Computed values

chalcopyrite MgSiAs2 [I-42d]
functional: HSE06 hybrid DFT
calculated minimum vertical gap between the valence and conduction bands: 1.81 eV
expt.: band gap 1.83 eV